MgZr4N5 (magnesium zirconium nitride) (#71), +1.5% biaxial strain in the (001) plane; BEEF-vdW; cell volume per atom: 12.2 A^3/atom
AlB2-type MnB2 (P6/mmm); DFT (LDA) (remark: not the ground state); cell volume per atom: 7.2 A^3/atom [experiment: volume = 7.92 Å³/atom (diffraction)]